DFT results

We ran SevenNet-0 (machine-learned potential) on rhombohedral W$_{2}$CGe [R3m] and found that its shear modulus (VRH average) is 34.54 GPa, its Young's modulus (Voigt–Reuss–Hill average) is 96.67 GPa, its c$_{11}$ is 194.6 GPa, its c$_{12}$ is 106.0 GPa, its c$_{13}$ is 161.8 GPa and its c$_{33}$ is 284.0 GPa.

When trigonal SnSi$_{6}$C [P3m1] is calculated with PET-MAD-S 1.6 (machine-learned potential), the shear modulus (VRH average) is 47.20 GPa, the Young's modulus (Voigt–Reuss–Hill average) is 120.2 GPa, the c$_{11}$ is 134.0 GPa, the c$_{12}$ is 55.75 GPa, the c$_{13}$ is 51.23 GPa and the c$_{33}$ is 228.2 GPa.

When Cu5Ge [Cmmm] is calculated with SevenNet-0 (machine-learned potential), the shear modulus (VRH average) is 21.78 GPa, the Young's modulus (Voigt–Reuss–Hill average) is 61.77 GPa, the Poisson's ratio (Voigt–Reuss–Hill average) is 0.418, the longitudinal sound velocity v$_{l}$ (polycrystalline) is 4.238 km s⁻¹, the polycrystalline shear wave velocity is 1.589 km s⁻¹ and the θ$_{D}$ from the mean sound velocity is 231.2 K.

When rhombohedral Ge$_{8}$Si$_{7}$C [R3m] is calculated with PET-OMAD-S (machine-learned potential), the shear modulus (VRH average) is 46.31 GPa, the Young's modulus (Voigt–Reuss–Hill average) is 116.7 GPa, the c$_{11}$ is 145.3 GPa, the c$_{12}$ is 49.80 GPa, the c$_{13}$ is 42.94 GPa and the c$_{33}$ is 169.4 GPa.

When tetragonal YVO$_{4}$ [I4$_{1}$/amd] is calculated with PBEsol, the shear modulus (VRH average) is 50.70 GPa, the Young's modulus (Voigt–Reuss–Hill average) is 135.5 GPa, the c$_{11}$ is 248.2 GPa, the c$_{12}$ is 50.73 GPa, the c$_{13}$ is 87.22 GPa and the c$_{33}$ is 316.0 GPa. Experiment gives YVO4 (I41/amd) a Young's modulus of 133 GPa, a C11 of 244.5 GPa (zircon, 300 K, ultrasonic), a C12 of 48.9 GPa, a C13 of 81.2 GPa and a C33 of 313.7 GPa (zircon, 300 K, ultrasonic).

We ran HSE06+D3(BJ) on trigonal TiSnPtSe$_{6}$ [P3m1] and found that its shear modulus (VRH average) is 30.35 GPa, its Young's modulus (Voigt–Reuss–Hill average) is 75.39 GPa, its c$_{11}$ is 147.0 GPa, its c$_{12}$ is 41.17 GPa, its c$_{13}$ is 24.20 GPa and its c$_{33}$ is 44.55 GPa.

We ran PET-OMat-S (machine-learned potential) on orthorhombic TiV$_{2}$TaSi$_{4}$ [Pmm2] and found that its shear modulus (VRH average) is 43.86 GPa, its Young's modulus (Voigt–Reuss–Hill average) is 120.5 GPa, its Poisson's ratio (Voigt–Reuss–Hill average) is 0.374, its longitudinal sound velocity v$_{l}$ (polycrystalline) is 5.837 km s⁻¹, its polycrystalline shear wave velocity is 2.622 km s⁻¹ and its θ$_{D}$ from the mean sound velocity is 361.8 K.

We ran PBEsol on monoclinic PdTeO$_{4}$ [C2/c] and found that its shear modulus (VRH average) is 19.98 GPa, its Young's modulus (Voigt–Reuss–Hill average) is 49.86 GPa, its Poisson's ratio (Voigt–Reuss–Hill average) is 0.248, its longitudinal sound velocity v$_{l}$ (polycrystalline) is 3.426 km s⁻¹ and its polycrystalline shear wave velocity is 1.983 km s⁻¹.

We ran PET-MAD-S 1.6 (machine-learned potential) on hexagonal Nb$_{4}$AuAlC$_{2}$ [P-6m2] and found that its shear modulus (VRH average) is 83.64 GPa, its Young's modulus (Voigt–Reuss–Hill average) is 217.3 GPa, its c$_{11}$ is 282.9 GPa, its c$_{12}$ is 102.7 GPa, its c$_{13}$ is 143.0 GPa and its c$_{33}$ is 283.2 GPa.

We ran rVV10 on monoclinic PtMnSe$_{4}$ [P2/m] (remark: not the ground state) and found that its shear modulus (VRH average) is 23.17 GPa, its Young's modulus (Voigt–Reuss–Hill average) is 59.30 GPa, its max. atomic spin moment m$_{s}$ is 2.965 μ_B and its Poisson's ratio (Voigt–Reuss–Hill average) is 0.280.

When trigonal YScN$_{2}$ [P3m1] is calculated with PET-OMat-S (machine-learned potential), the shear modulus (VRH average) is 127.0 GPa, the Young's modulus (Voigt–Reuss–Hill average) is 305.3 GPa, the c$_{11}$ is 340.0 GPa, the c$_{12}$ is 91.70 GPa, the c$_{13}$ is 78.87 GPa and the c$_{33}$ is 356.1 GPa.

When monoclinic Nb$_{3}$WB$_{4}$ [Cm] is calculated with PET-OMat-S (machine-learned potential), the shear modulus (VRH average) is 189.7 GPa, the Young's modulus (Voigt–Reuss–Hill average) is 462.4 GPa, the Poisson's ratio (Voigt–Reuss–Hill average) is 0.219, the longitudinal sound velocity v$_{l}$ (polycrystalline) is 7.518 km s⁻¹, the polycrystalline shear wave velocity is 4.510 km s⁻¹ and the θ$_{D}$ from the mean sound velocity is 662.8 K.